Computed values

The (10-10) face of cinnabar (mercuric sulfide) (8.3 Å thick film) was studied in HSE06, where its theoretical smallest direct gap equals 1.978 eV. Measurements on bulk HgS (P3221) find a band gap of 2.27 eV (roughly, an optical gap, at an unstated temperature). Within HSE06@PBE, a sheet of InGaS2 (space group R3m) (thickness 1 layer) is found to have a theoretical smallest direct gap of 2.950 eV. Within HSE06@PBE, a sheet of BiSbGa2Te6 (space group Pm) (thickness 1 layer) is found to have a theoretical smallest direct gap of 0.886 eV. The (100) face of Si2CN4 (space group Aea2) (11.0 Å thick film) was studied in HSE06@PBE, where its theoretical smallest direct gap equals 5.171 eV. The (11-20) surface of GaAlNP (space group P3m1) (5.3 Å film) was studied in HSE06, where its theoretical smallest direct gap equals 2.164 eV. Within HSE06@PBE, the (0001) face of InGaO3 (space group R-3) (19.1 Å thick film) is found to have a theoretical smallest direct gap of 3.071 eV. When bulk InGaO3 (β-Ga2O3 type, C2/m) is measured, the band gap is 3.3 eV (approximate). The (10-10) face of alpha-sodium disulfide (space group P-62m) (4.4 Å thick film) was studied in HSE06@PBE, where its theoretical smallest direct gap equals 2.467 eV. Within r²SCAN+rVV10, a sheet of WMoS2Te2 (space group Cm) (2L) is found to have a theoretical smallest direct gap of 1.338 eV. Within PBE0@PBE, a sheet of cadmium(II) chloride (space group R-3m) (3L) is found to have a theoretical smallest direct gap of 5.718 eV. As measured, bulk CdCl2 (R-3m) has a band gap of 6.4 eV (single crystal, near-normal-incidence reflectance). Within HSE06, the (11-20) face of Hg4ZnTe5 (space group R3m) (9.1 Å thick film) is found to have a theoretical smallest direct gap of 1.451 eV. Within HSE06@PBE, CsBaI3 (space group Pnma) is found to have a theoretical smallest direct gap of 4.713 eV. The (110) face of B3 aluminum antimonide (13.2 Å thick film) was studied in HSE06@PBE, where its theoretical smallest direct gap equals 1.824 eV. Experimentally, bulk AlSb (F-43m) has a smallest direct gap of 2.21 eV (298 K). Within HSE06@PBE, a sheet of Bi2Te2Se (space group R-3m) (2L) is found to have a theoretical smallest direct gap of 0.815 eV. In the lab, Bi2Te2Se (R-3m) shows a band gap of 0.3 eV (n-type). Within HSE06@PBE, the (100) face of silicon dioxide (space group I41/amd) (3.5 Å thick film) is found to have a theoretical smallest direct gap of 7.240 eV. Experimentally, bulk SiO2 (P42/mnm) has an optical gap of 8.75 eV (single crystal, 290 K, optical absorption threshold). The (101) surface of defect stannite ZnIn2Se4 (space group I-42m) (5.1 Å film) was studied in HSE06@PBE, where its theoretical smallest direct gap equals 2.473 eV. Measurements on ZnIn2Se4 (I-42m) find a band gap of 1.82 eV (film, 293 K, optical absorption). Within HSE06, InGaS3 (space group R3c) (remark: doubtful: the step to a band edge, which was taken from another method's bands, may not hold here) is found to have a theoretical smallest direct gap of 1.246 eV. In the lab, InGaS3 (P61) shows a band gap of 2.73 eV (imaging spectroscopic ellipsometry). Within r²SCAN+rVV10, a sheet of Li4OI2 (space group I4/mmm) (1 layer) is found to have a theoretical smallest direct gap of 5.342 eV. The (11-20) surface of InGaAlSb3 (space group P3m1) (6.6 Å film) was studied in PW91 (remark: doubtful: the gap is so narrow that the bands may be crossed or inverted), where its theoretical smallest direct gap equals 0.436 eV. GaAlO3 (space group R3m) was studied in LDA, where its theoretical smallest direct gap equals 1.904 eV. When GaAlO3 (alloy, R-3c) is measured, the band gap is 6.45 eV (film, XPS energy-loss onset). Within PBE, the (100) face of BaBiO2Cl (space group Cmcm) (5.8 Å thick film) is found to have a theoretical smallest direct gap of 2.518 eV. Measurements on bulk BaBiO2Cl (Cmcm) find a band gap of 3.71 eV (powder, UV-vis diffuse reflectance). Al2TeSe (space group R3m) was studied in LDA, where its theoretical smallest direct gap equals 1.267 eV. Within PBE, the (100) face of In2Al3P5 (space group Imm2) (4.0 Å thick film) is found to have a theoretical smallest direct gap of 2.121 eV. The (10-10) surface of Sc2InGaO6 (space group P-3m1) (5.8 Å film) was studied in HSE06, where its theoretical smallest direct gap equals 3.212 eV. SnSiO4 (space group Cmmm) was studied in rev-vdW-DF2, where its theoretical smallest direct gap equals 2.249 eV.